## Hf3 O8 Zr1 (C222, orthorhombic)
PBEsol results
remark: doubtful
formation energy per atom: -3.51 eV per atom

## Al1 Mg6 Sn1 (P-6m2, hexagonal)
SevenNet-l3i5 (machine-learned potential) results
V/N: 21.9 Å3/atom

## Ga3N2As (P3m1)
MACE-MPA-0 (machine-learned potential) results
V/N: 15.0 Å3/atom

## Fe1 La2 O6 Ti1 (P4/mmm, tetragonal)
revPBE results
remark: doubtful: it includes the strain energy of another functional's geometry
formation energy per atom: -2.83 eV per atom

## Se1 Sn2 Te1 (P4/mmm, tetragonal), lattice fixed to that of Ge2SeTe
MACE-MPA-0 (machine-learned potential) results
remark: without LO-TO splitting
ω_max(Γ): 170 cm⁻¹

## C1 Na6 Te1 (Pmmm, orthorhombic)
PBEsol results
unit cell dimension a: 5.009 angstrom
b: 5.594 angstrom
lattice parameter c: 8.977 angstrom
volumetric mass density: 1.832 g cm⁻³
mean distance to the closest neighbouring atom: 2.639 angstrom

## hexagonal BN, uniaxially strained by +1% along [1-100]
rev-vdW-DF2 results
remark: without LO-TO splitting
ω_max(Γ): 1332 cm⁻¹
experimental value: unstrained BN (hexagonal, AA' stacking, P63/mmc): highest zone-centre phonon = 1367 cm⁻¹ (infrared spectroscopy)

## W3Mo (P2/m), +1.5% uniaxial strain along [100], other dimensions held
PBEsol results
remark: doubtful
E_strained − E_unstrained: 5.005 meV atom⁻¹